Simulation summary

Calculations on Tm2ZnS4 (No. 62) with r2SCAN+D3 yield a volume of 22.7 Å³/atom. Experimentally, Tm2ZnS4 (Pnma) has a volume of 23.21 Å³/atom (diffraction).